ordered In0.5Ga0.25Al0.25P (space group R3m), -1.2% uniaxial deformation along [11-20]
functional: PBE
lattice constant a: 4.050 Å
lattice constant c: 39.87 Å
density: 3.991 g/cm³
mean distance to the nearest neighbour: 2.425 Å
shortest distance from In to its first shell of neighbours: 2.518 Å
longest distance from In to its first shell of neighbours: 2.580 Å

Fe2Si5 (space group P4/mmm)
functional: PBE
lattice constant a: 2.683 Å
lattice constant c: 25.70 Å
density: 4.524 g/cm³
mean distance to the nearest neighbour: 2.358 Å
shortest distance from Fe to its first shell of neighbours: 2.348 Å
longest distance from Fe to its first shell of neighbours: 2.683 Å

ordered In0.2Ga0.6Al0.2Sb (space group Imm2), ε_biax = -1.2% in the (001) plane
functional: PBE
lattice constant a: 4.415 Å
lattice constant b: 4.417 Å
lattice constant c: 31.73 Å
density: 5.153 g/cm³
mean distance to the nearest neighbour: 2.705 Å
shortest distance from In to its first shell of neighbours: 2.823 Å

AuZnGa (space group F-43m)
functional: PBEsol
lattice constant a: 6.019 Å
density: 10.12 g/cm³
mean distance to the nearest neighbour: 2.606 Å

Ba4Zr2SnPbO12 (space group I4/mmm)
functional: PBEsol
lattice constant a: 5.939 Å
lattice constant c: 16.67 Å
density: 7.057 g/cm³
mean distance to the nearest neighbour: 2.250 Å
shortest distance from Ba to its first shell of neighbours: 2.953 Å
longest distance from Ba to its first shell of neighbours: 2.970 Å

Sn2GeSe3 (space group P-3m1), ε_biax = -1.5% in the (0001) plane
functional: PBE
lattice constant a: 4.127 Å
lattice constant c: 10.43 Å
density: 5.901 g/cm³
mean distance to the nearest neighbour: 2.928 Å
shortest distance from Ge to its first shell of neighbours: 2.857 Å
longest distance from Ge to its first shell of neighbours: 2.857 Å

ordered Ta1.5Nb0.5O5 (space group Pm)
functional: PBE
lattice constant a: 3.868 Å
lattice constant b: 3.886 Å
lattice constant c: 13.15 Å
density: 6.683 g/cm³
mean distance to the nearest neighbour: 1.942 Å
β of the conventional cell: 90.30 °

1T-TiSe2, ε_biax = -0.8% in the (0001) plane
functional: PBE+D3(BJ)
lattice constant a: 3.454 Å
lattice constant c: 5.882 Å
density: 5.625 g/cm³
mean distance to the nearest neighbour: 2.536 Å
shortest distance from Se to its first shell of neighbours: 2.536 Å
longest distance from Se to its first shell of neighbours: 2.536 Å
observed: unstrained TiSe2 (hexagonal, P-3m1): a = 3.54, c = 6.007 Å, density 5.26 g/cm³

C11b TaNi2, P = 3 GPa
functional: PBE
lattice constant a: 3.157 Å
lattice constant c: 7.866 Å
density: 12.64 g/cm³
mean distance to the nearest neighbour: 2.588 Å
shortest distance from Ni to its first shell of neighbours: 2.588 Å
longest distance from Ni to its first shell of neighbours: 2.624 Å
observed: TaNi2 (I4/mmm) at ambient pressure: a = 3.16, c = 7.95 Å (diffraction)

WMo5N6 (space group C2/m), +1% uniaxial deformation along [001]
functional: PBEsol
lattice constant a: 14.66 Å
lattice constant b: 2.823 Å
lattice constant c: 5.722 Å
density: 10.48 g/cm³
mean distance to the nearest neighbour: 2.161 Å
shortest distance from W to its first shell of neighbours: 2.157 Å

NbMo3S4Se4 (space group P3m1), ε_biax = +3% in the (0001) plane
functional: PBE+D3(BJ)
lattice constant a: 3.339 Å
lattice constant c: 24.44 Å
density: 5.804 g/cm³
mean distance to the nearest neighbour: 2.492 Å
shortest distance from Nb to its first shell of neighbours: 2.575 Å
longest distance from Nb to its first shell of neighbours: 2.579 Å

CaAl2SnO6 (space group R32), at 5 GPa
functional: r²SCAN
lattice constant a: 5.165 Å
lattice constant c: 12.63 Å
density: 5.268 g/cm³
mean distance to the nearest neighbour: 1.921 Å
shortest distance from Ca to its first shell of neighbours: 2.217 Å
longest distance from Ca to its first shell of neighbours: 2.217 Å

LaFe5Ga (space group Pnma)
functional: PBE
lattice constant a: 8.071 Å
lattice constant b: 5.010 Å
lattice constant c: 10.42 Å

TaWMoN3 (space group P3m1), ε_biax = +2% in the (0001) plane
functional: PBE
lattice constant a: 2.965 Å
lattice constant c: 8.526 Å
density: 12.86 g/cm³
mean distance to the nearest neighbour: 2.209 Å
shortest distance from Mo to its first shell of neighbours: 2.233 Å
longest distance from Mo to its first shell of neighbours: 2.245 Å

alpha-Sn (space group Fd-3m), +1.5% uniaxial deformation along [111]
functional: PBEsol
lattice constant a: 6.539 Å
density: 5.641 g/cm³
mean distance to the nearest neighbour: 2.829 Å
shortest distance from Sn to its first shell of neighbours: 2.829 Å
longest distance from Sn to its first shell of neighbours: 2.841 Å
mean transverse strain: -0.372 %
observed: unstrained Sn (gray tin, diamond, Fd-3m): a = 6.46 Å (298 K); unstrained Sn (α (gray), Fd-3m): density 5.77 g/cm³ (293 K)

HfVO4 (space group Cmmm), +1.5% uniaxial deformation along [001]
functional: PBEsol
lattice constant a: 6.480 Å
lattice constant b: 6.563 Å
lattice constant c: 3.127 Å
density: 7.329 g/cm³
mean distance to the nearest neighbour: 1.952 Å
shortest distance from V to its first shell of neighbours: 1.900 Å